{"formula": "tetragonal RhTa", "sg": "P4/mmm", "xc": "MS2", "average volume per atom [Å³/atom]": 15.4}
{"formula": "orthorhombic ordered In0.5Al0.5As0.5Sb0.5", "sg": "Pmm2", "case": "(100) in-plane biaxial strain of -1.2%", "xc": "r2SCAN0", "computed band gap [eV]": 1.84}
{"formula": "monoclinic La4N2Se3", "sg": "C2/c", "xc": "DFT-HSE06", "average volume per atom [Å³/atom]": 25.4}
{"formula": "hexagonal CdSnSeTe", "sg": "P6_3mc", "xc": "MS1", "direction-averaged hole mass mh (harmonic mean) [m0]": 0.302}
{"formula": "trigonal Zn2Sc", "sg": "P-3m1", "xc": "vdW-DF3-opt2", "N(E) within ~0.2 eV of EF [states/eV per atom]": 0.577}
{"formula": "tetragonal W3B2", "sg": "P4/mbm", "xc": "DFT-HSE06", "remark": "without LO-TO splitting", "highest-frequency Γ mode without LO–TO splitting [cm⁻¹]": 605}
{"formula": "WCu3Al4", "sg": "Cmmm", "xc": "r2SCAN+SOC", "average volume per atom [Å³/atom]": 13.5}
{"formula": "monoclinic GaCuBr4", "sg": "C2", "xc": "r2SCAN+D4", "total (electronic + ionic) dielectric constant": 5.4}
{"formula": "cubic CoPSe (cobalt phosphoselenide)", "sg": "P2_13", "xc": "DFT-HSE06", "lowest Γ-point phonon frequency excluding acoustic modes (imaginary reported as negative) [cm⁻¹]": 167.6}
{"formula": "orthorhombic Sb2Se3 (antimony triselenide)", "sg": "Fdd2", "xc": "DFT-HSE06", "ρ_calc [g/cm³]": 5.088, "mean distance to the closest neighbouring atom [Å]": 2.657, "a-axis lattice constant [Å]": 12.46, "b-axis lattice constant [Å]": 13.29, "mean radius of the first coordination shell around the selenium site [Å]": 3.097, "expt.": "Sb2Se3 (Pnma): density = 5.81 g/cm³ (300 K)"}
{"formula": "Mn4STe3", "sg": "R3m", "xc": "GAM", "remark": "not the ground state", "maximum spin magnetic moment on a single atom [μ_B]": 4.534}
{"formula": "tetragonal ordered Mg0.2Cd0.8O", "sg": "I-4", "xc": "DFT (LDA)", "remark": "doubtful: it includes the strain energy of another functional's geometry", "E_f [eV atom⁻¹]": -1.50}
{"formula": "monoclinic Li2SrGeS2Se2", "sg": "C2", "case": "(001) in-plane biaxial strain of +2%", "xc": "PET-OMat-S+D3(BJ) (machine-learned potential)", "average volume per atom [Å³/atom]": 22.4}
{"formula": "MgCd2HgTe4", "sg": "P-42m", "case": "at 1 GPa", "xc": "HISS", "computed band gap [eV]": 1.86}
{"formula": "tetragonal ordered MgInBr0.5Cl2.5", "sg": "I4/mmm", "xc": "GAM", "average electron effective mass [m0]": 0.42}
{"formula": "rhombohedral AuScS2", "sg": "R-3m", "xc": "r2SCANh", "computed band gap [eV]": 2.15}
{"formula": "cubic ordered Ta0.5Nb0.5", "sg": "Fd-3m", "xc": "AM05", "average volume per atom [Å³/atom]": 17.6}
{"formula": "hexagonal VTiP", "sg": "P-62m", "xc": "HISS", "N(E) within ~0.2 eV of EF [states/eV per atom]": 0.869}
{"formula": "cubic Au4LaSb", "sg": "F-43m", "xc": "DFT-PBEsol", "ρ_calc [g/cm³]": 13.82, "mean distance to the closest neighbouring atom [Å]": 2.974, "a-axis lattice constant [Å]": 7.958, "⟨dNN⟩ (La site, 16-fold coordination) [Å]": 3.336}
{"formula": "monoclinic ordered Cu2Al0.5Ga0.5S3", "sg": "Cm", "case": "(001) in-plane biaxial strain of +1.2%", "xc": "MS-B86bl", "N(E) within ~0.4 eV of EF [states/eV per atom]": 0.529}
{"formula": "orthorhombic AlCuMg", "sg": "Imma", "xc": "AM05", "N(E) within ~0.4 eV of EF [states/eV per atom]": 0.260}
{"formula": "δ′-dititanium nitride", "case": "(001) in-plane biaxial strain of -1%", "xc": "GFN1-xTB (tight binding)", "average volume per atom [Å³/atom]": 12.1, "expt.": "unstrained Ti2N (I41/amd): volume = 12.58 Å³/atom (diffraction)"}
{"formula": "KIBr2", "sg": "R-3m", "xc": "DFT-r2SCAN", "E_f [eV atom⁻¹]": -1.15}
{"formula": "orthorhombic Ni2Cu2PdSc", "sg": "Imm2", "xc": "PET-OMat-S (machine-learned potential)", "E_f [eV atom⁻¹]": -0.37}
{"formula": "rhombohedral Pt2KSe3", "sg": "R-3m", "case": "lattice fixed to that of RbPt2Se3", "xc": "DFT-r2SCAN", "mean distance to the closest neighbouring atom [Å]": 2.629, "⟨dNN⟩ (K site, 6-fold coordination) [Å]": 3.525}
{"formula": "tetragonal Ag2MgSiS4", "sg": "I-4", "xc": "DFT-HSE06", "computed band gap [eV]": 2.96}
{"formula": "monoclinic BiBaAs", "sg": "P2_1/m", "case": "lattice fixed to that of BaSbAs", "xc": "DFT-r2SCAN", "mean distance to the closest neighbouring atom [Å]": 2.995, "⟨dNN⟩ (Bi site, 2-fold coordination) [Å]": 3.042}
{"formula": "orthorhombic NiZnO2", "sg": "Pmmm", "xc": "DFT-r2SCAN", "compression modulus [GPa]": 205}
{"formula": "monoclinic TaSe2H", "sg": "Cm", "xc": "SevenNet-0+D3(BJ) (machine-learned potential)", "average volume per atom [Å³/atom]": 18.2}
{"formula": "YMgLa2", "sg": "Fm-3m", "xc": "DFT-PBEsol", "orientationally averaged ρλ figure of merit [10⁻¹⁶ Ω m²]": 14.06}
{"formula": "tetragonal CoMo2Ti3", "sg": "P4/mmm", "xc": "DFT-PBEsol", "remark": "without LO-TO splitting", "highest-frequency Γ mode without LO–TO splitting [cm⁻¹]": 296}
{"formula": "BaAg2SiSe4", "sg": "I-42m", "case": "+0.5% biaxial strain in the (001) plane", "xc": "DFT-HSE06", "lowest Γ-point phonon frequency excluding acoustic modes (imaginary reported as negative) [cm⁻¹]": 16.35}